Computed values

Q: What does PET-OMat-S (machine-learned potential) give for GaAlNb4C2 (P-6m2, No. 187) (1 + 1 superlattice)?
A: The atomic volume is 14.8 Å3/atom.

Q: What does PW91 give for Ga4InAlP6 (P3m1, No. 156) (1 + 1 superlattice)?
A: The formation energy per atom is -0.42 eV atom⁻¹.

Q: What does GFN1-xTB (tight binding) give for Si3GeSn2 (Cm, No. 8)?
A: The modulus of rigidity (Hill average) is 26.91 GPa, the Hill-averaged Young's modulus is 72.08 GPa, the Poisson's ratio from the Hill-averaged bulk and shear moduli is 0.339, the hardness (Vickers, empirical estimate) is 4.063 GPa, the speed of sound (longitudinal, polycrystalline) is 5.053 km/s and the shear sound speed (polycrystalline) is 2.492 km/s.

Q: What does GLLB-SC give for ZnCd2SeSTe (Pmn21, No. 31) (2 + 2 superlattice)?
A: The computed Eg is 1.12 eV.

Q: What does DFT-r2SCAN give for TaZrN2 (C2/m, No. 12)?
A: The mean Ta–neighbor distance (6 nearest neighbors) is 2.219 angstrom.

Task: estimate the DFT-PBEsol result for Ir2RuW (Pmm2, No. 25).
Answer: length of lattice vector a 2.739 angstrom, b lattice parameter 4.352 angstrom, c lattice constant 4.767 angstrom, density ρ 19.57 g/cc, average nearest-neighbor distance ⟨dNN⟩ 2.685 angstrom and mean Ru–neighbor distance (12 nearest neighbors) 2.712 angstrom

Task: estimate the optB88-vdW result for SnZnRu2 (P4/mmm, No. 123).
Answer: N(E) within ~0.4 eV of EF 1.056 states/eV per atom

Q: What does PET-OMat-S (machine-learned potential) give for LaThAg4 (P6/mmm) (2 + 2 superlattice)?
A: The atomic volume is 24.1 Å3/atom.

Q: What does DFT-PBE give for Ni2PtCoFe2Pd2 (Pmmm, No. 47) (2 + 2 superlattice)?
A: The formation energy per atom is -0.08 eV atom⁻¹.

Task: estimate the PBE+D3(BJ) result for a sheet of VPO3 (remark: doubtful: a missing or small moment may come from starting with too little spin, or none).
Answer: electron affinity 4.85 eV

Q: What does GW (G0W0@PBE) give for GaAlPAs (Pmm2, No. 25) (1 + 1 superlattice)?
A: The computed Eg is 1.76 eV.

Task: estimate the PBE+D3(BJ) result for a sheet of Pt3Se4Te2 (two layers, parallel, Se over Pt).
Answer: bilayer binding energy 0.547 J/m2

Q: What does PET-OMat-S (machine-learned potential) give for AlIn2As3 (P3m1, No. 156)?
A: The atomic volume is 27.5 Å3/atom.

Task: estimate the PET-MAD-S 1.6 (machine-learned potential) result for AlInGaP2As (Pmm2) (1 + 1 superlattice).
Answer: formation energy per atom -0.51 eV atom⁻¹

Q: What does MACE-MPA-0 (machine-learned potential) give for GaCuO2 (P3m1, No. 156)?
A: The single-crystal elastic constant C44 is 8.71 GPa and the ω_max(Γ) of the simulation cell is 556.2 cm-1.

Q: What does DFT-r2SCAN give for H2CaCdO2Cl2 (P3m1) (3 + 3 superlattice) (remark: doubtful)?
A: The mh* (harmonic average over directions) is 2.770 m0.

Q: What does PBE+D3(BJ) give for a sheet of WSSe (two layers, parallel, S over Se) (remark: doubtful)?
A: The ionisation energy is 4.38 eV.

Q: What does MACE-MPA-0 (machine-learned potential) give for Ni2PtRuSi2Ge2 (Pm, No. 6) (1 + 1 superlattice)?
A: The modulus of rigidity (Hill average) is 62.51 GPa, the Hill-averaged Young's modulus is 166.2 GPa, the ω_max(Γ) of the simulation cell is 396.2 cm-1, the Poisson's ratio from the Hill-averaged bulk and shear moduli is 0.329, the speed of sound (longitudinal, polycrystalline) is 5.225 km/s and the shear sound speed (polycrystalline) is 2.638 km/s.

Q: What does HSEsol give for a sheet of ZnSnTe2 (two layers, parallel, Te over a hollow)?
A: The computed Eg is 0.77 eV.

Task: estimate the DFT-PBEsol result for Ge2N2O (Cmc21, No. 36).
Answer: mh* (harmonic average over directions) 1.516 m0

Q: What does DFT-PBE give for greenockite (CdS)?
A: The atomic volume is 26.0 Å3/atom.
In experiments on it, the volume is 25.12 Å³/atom (diffraction).

Task: estimate the DFT (LDA) result for a sheet of SnS2 (two layers, turned 180°, S over Sn) (remark: doubtful).
Answer: electron affinity 5.51 eV

Task: estimate the DFT-PBEsol result for SnZrS4 (Cmmm, No. 65).
Answer: formation energy per atom -0.89 eV atom⁻¹

Task: estimate the PW91 result for a sheet of Sc2SeTe2 (remark: doubtful).
Answer: ionisation energy 5.38 eV

Q: What does PET-OMat-S (machine-learned potential) give for Ni2PtPdGe4 (Pm, No. 6) (1 + 1 superlattice)?
A: The bulk modulus B is 131 GPa.

Task: estimate the SevenNet-l3i5 (machine-learned potential) result for Ni2Mn2SeSTe2 (P3m1, No. 156) (1 + 1 superlattice) (remark: doubtful: it relaxed to a cell whose proportions differ from the given one's by over 8%).
Answer: atomic volume 17.9 Å3/atom

Task: estimate the DFT-r2SCAN result for a sheet of Bi2SeTe2 (two layers, turned 180°, Te over Se).
Answer: computed Eg 0.79 eV

Task: estimate the PET-OMAD-S+D3(BJ) (machine-learned potential) result for GaAlIn4N6 (Pm, No. 6) (1 + 1 superlattice).
Answer: modulus of rigidity (Hill average) 59.22 GPa and Hill-averaged Young's modulus 157.3 GPa

Task: estimate the PW91 result for Ru2LaKO6 (P4/mmm, No. 123).
Answer: N(E) within ~0.4 eV of EF 0.642 states/eV per atom and DOS spin polarization near EF 2.02 %

Task: estimate the PBE+D3(BJ) result for a sheet of SnTe2 (two layers, parallel, Te over a deeper Te).
Answer: work function Φ 4.91 eV

Task: estimate the DFT-PBE result for WNbHf2O8 (P1, No. 1) (1 + 1 superlattice).
Answer: density ρ 9.389 g/cc, average nearest-neighbor distance ⟨dNN⟩ 2.074 angstrom, length of lattice vector a 5.066 angstrom, b lattice parameter 5.073 angstrom, c lattice constant 5.358 angstrom and mean W–neighbor distance (7 nearest neighbors) 2.104 angstrom

Task: estimate the DFT-r2SCAN result for WGeSi (I4mm, No. 107).
Answer: N(E) within ~0.4 eV of EF 0.152 states/eV per atom